Simulation summary

Within hybrid DFT (HSE06), Ti2Ge3C5 [R3m] (on the lattice of Ti2Si3C5) is found to have a calculated smallest valence-to-conduction band gap at the same k-point of 2.329 eV.

Within r2SCAN+rVV10, TiMo3Se2Te6 [P3m1] (+1% uniaxial strain along [1-100]) is found to have a cell parameter a of 3.553 Å, a unit cell dimension c of 27.60 Å, a mass density of 6.976 g/cm3, a mean NN distance of 2.668 Å, a shortest Ti–X distance (X in the first shell) of 2.532 Å and a longest center-to-vertex distance in the Ti coordination polyhedron of 2.790 Å.

Within DFT (PBEsol), Cu2Se2SiTe2Zn [Fmm2] (+2% uniaxial strain along [001]) (remark: doubtful: the gap is so narrow that the bands may be crossed or inverted) is found to have a calculated smallest valence-to-conduction band gap at the same k-point of 0.105 eV.

V2BC [Amm2] was studied in RPA@r2SCAN, where its formation enthalpy equals -0.53 eV atom⁻¹.

Within DFT (PBEsol), the Hf-Ti-Re compound HfTi2Re [Immm] is found to have an average DOS within approximately ±0.2 eV of the Fermi level of 1.073 states/eV per atom, a mean Fermi velocity ⟨v_F⟩ of 2.911 10⁵ m/s, a Voigt–Reuss–Hill shear modulus of 75.72 GPa, a Young's modulus (Voigt–Reuss–Hill average) of 194.4 GPa, a VRH Poisson's ratio of 0.283 and a polycrystalline P-wave velocity of 4.725 km/s.

In experiments on unstrained AlSb (F-43m), the volume is 28.86 Å³/atom (diffraction). Within DFT (r2SCAN), B3 aluminum antimonide (-1% uniaxial strain along [111]) is found to have a volume per atom of 29.4 Å^3/atom.

AsCd2I [I-42d] was studied in PBEsol+D3, where its C33 equals 57.58 GPa, its C44 equals 12.29 GPa, its VRH Poisson's ratio equals 0.408, its polycrystalline P-wave velocity equals 3.159 km/s, its transverse wave speed c_T in a polycrystalline solid equals 1.246 km/s and its elastic Debye temperature θ_D equals 133.5 K.

the sodium lithium strontium phosphide Na2Li2SrP2 [R-3m] was studied in SG4, where its Voigt–Reuss–Hill shear modulus equals 29.48 GPa, its Young's modulus (Voigt–Reuss–Hill average) equals 69.84 GPa, its C11 equals 87.12 GPa, its C12 equals 17.69 GPa and its C13 equals 17.68 GPa.

Within DFT (r2SCAN), the Ni-Cu-In compound Ni2CuIn [P4/mmm] is found to have a formation enthalpy of -0.05 eV atom⁻¹.

Within DFT (PBEsol), CaO6PbSe [P312] is found to have a volume per atom of 13.2 Å^3/atom.

Measurements on unstrained BaRuO3 (R-3m) find a volume of 13.78 Å³/atom (diffraction). 9R-barium ruthenate (-1.2% uniaxial strain along [11-20]) was studied in hybrid DFT (HSE06), where its volume per atom equals 13.5 Å^3/atom.

Within DFT (PBEsol), S2TeZn3 [I212121] (remark: doubtful) is found to have a mean high-frequency relative permittivity of 9.997 and a mean long-wavelength refractive index of 3.162.

When MoSe2 (monolayer, P63/mmc) is measured, the highest zone-centre phonon is 355.1 cm⁻¹ (monolayer, 4 K, near-resonant Raman). MoSe2 (molybdenum diselenide) [R-3m] was studied in rVV10 (remark: without LO-TO splitting), where its maximum zone-center phonon frequency (no LO-TO splitting) equals 280 cm-1.

Cs2GeH6Si [Pm] (on the lattice of Rb2SiGeH6) was studied in hybrid DFT (HSE06), where its calculated smallest valence-to-conduction band gap at the same k-point equals 2.933 eV.

Within DFT (PBEsol), the cesium rubidium cerium chloride CsRb2CeCl6 [R3] is found to have a mass density of 2.836 g/cm3, a mean NN distance of 2.904 Å, a cell parameter a of 8.022 Å, a unit cell dimension c of 20.70 Å and a ⟨d_NN⟩ (Rb site, 6-fold coordination) of 3.290 Å.

the cadmium indium oxide Cd3In2O6 [R3m] was studied in SevenNet-l3i5 (machine-learned potential), where its bulk elastic modulus equals 116 GPa.

CdSeTeZn [Pmm2] (+2% biaxial strain in the (001) plane) was studied in GLLB-SC, where its calculated electronic band gap equals 1.21 eV.

Within HISS+SOC, BGa5Sb6 [Pmm2] is found to have a calculated electronic band gap of 0.75 eV.

SSe3Te2Ti3 [P3m1] was studied in DFT-LDA, where its average DOS within approximately ±0.2 eV of the Fermi level equals 0.431 states/eV per atom.

As measured, ZnSe (P63mc) has a volume of 22.39 Å³/atom (diffraction). Within DFT (PBEsol), wurtzite ZnSe [P63mc] is found to have a volume per atom of 22.4 Å^3/atom.

Experiment gives KNdSe2 (R-3m) a = 4.313 Å (single crystal, 300 K, single-crystal X-ray diffraction). the potassium neodymium selenide KNdSe2 [R-3m] was studied in DFT (PBEsol), where its mass density equals 4.755 g/cm3, its mean NN distance equals 3.019 Å, its cell parameter a equals 4.283 Å, its unit cell dimension c equals 22.51 Å and its ⟨d_NN⟩ (Nd site, 6-fold coordination) equals 2.925 Å.

Within DFT (r2SCAN), CNNbZr [R3m] is found to have a volume per atom of 11.7 Å^3/atom.

Within DFT (r2SCAN), PdPtAuCu2 [Cm] (remark: without LO-TO splitting) is found to have a maximum zone-center phonon frequency (no LO-TO splitting) of 204 cm-1.

SiHF3 (trifluorosilane) [Cmc21] (at 6 GPa) was studied in rVV10 (remark: without LO-TO splitting), where its maximum zone-center phonon frequency (no LO-TO splitting) equals 2394 cm-1.